{"formula": "V2MnFe", "sg": "P4/mmm, #123", "xc": "r²SCAN", "remark": "doubtful", "volume [Å³/atom]": 13.2}
{"formula": "SnGe5C6", "sg": "P31m, #157", "xc": "GGA-PBEsol", "volume [Å³/atom]": 12.5}
{"formula": "In2AlBSb2As2", "sg": "Cmm2", "xc": "PET-OMat-S (machine-learned potential)", "volume [Å³/atom]": 26.5}
{"formula": "palladium ditelluride", "sg": "Pa-3, #205", "xc": "PET-OMat-S (machine-learned potential)", "volume [Å³/atom]": 24.9, "experiment": "PdTe2 (P-3m1): volume 23.90 Å³/atom (113 K, diffraction)"}
{"formula": "Nb4C3", "sg": "R-3m", "xc": "PET-OMat-S (machine-learned potential)", "volume [Å³/atom]": 12.7}
{"formula": "Sr6AlGaN6", "sg": "P-6, #174", "xc": "GGA-PBE", "volume [Å³/atom]": 19.5}
{"formula": "sulvanite-type copper tantalum selenide", "xc": "GGA-PBEsol", "volume [Å³/atom]": 21.9}
{"formula": "NiAl5", "sg": "P2/m, #10", "xc": "EAM (force field)", "volume [Å³/atom]": 14.7}
{"formula": "NaInTe2", "sg": "I4/mcm, #140", "xc": "PET-OMAD-S (machine-learned potential)", "volume [Å³/atom]": 30.0, "experiment": "volume 31.53 Å³/atom (diffraction)"}
{"formula": "delafossite InCuO2", "sg": "R-3m", "xc": "LDA+U", "volume [Å³/atom]": 13.3, "experiment": "volume 13.60 Å³/atom (diffraction)"}
{"formula": "Ag3CuSn2", "sg": "Immm, #71", "xc": "GGA-PBEsol", "volume [Å³/atom]": 18.8}
{"formula": "WGeSi", "sg": "I4mm, #107", "xc": "PET-OMat-S (machine-learned potential)", "volume [Å³/atom]": 14.5}